Simulation summary

- MgZnO2 in P-6m2, #187, (0001)-plane biaxial strain: -3%: HSE06@PBE calculated direct band gap 3.928 eV; vs measured: MgZnO2 (alloy, P63mc): band gap 4.5 eV (film)
- Mg2Si in Fm-3m, #225, +2.4% [111] uniaxial strain: HSE03 calculated direct band gap 2.150 eV; vs measured: unstrained Mg2Si (Fm-3m): smallest direct gap 2.17 eV (roughly, at 77 K, by reflectivity)
- zinc-blende ZnS in F-43m, #216, +1.5% strain along the [111] axis, no transverse cell relaxation: HSE06@PBE calculated direct band gap 3.311 eV; vs measured: unstrained ZnS (cubic, F-43m): band gap 3.68 eV (298 K)
- wurtzite BN, shear strain of +3% between the [1-100] and [0001] directions: GLLB-SC calculated direct band gap 10.80 eV; vs measured: BN (hexagonal (h-BN), P63/mmc): smallest direct gap 6.45 eV (film, doped, 300 K, photocurrent excitation spectroscopy)
- Cd2ZnS3 in P3m1, #156: GW (G₀W₀@PBE) calculated direct band gap 2.170 eV
- half-Heusler TiCoSb, +2.4% equibiaxial strain in (001), other strain components zero: HSE06 hybrid DFT calculated direct band gap 2.378 eV
- zinc-blende InP in F-43m, -2.25% uniaxial strain along [001]: GW (G₀W₀@LDA) calculated direct band gap 1.190 eV; vs measured: unstrained InP (F-43m): band gap 1.35 eV (300 K)
- TiSiC2 in P-4m2, #115, (110)-plane biaxial strain: -1.6%: DFT (PBE) calculated direct band gap 0.532 eV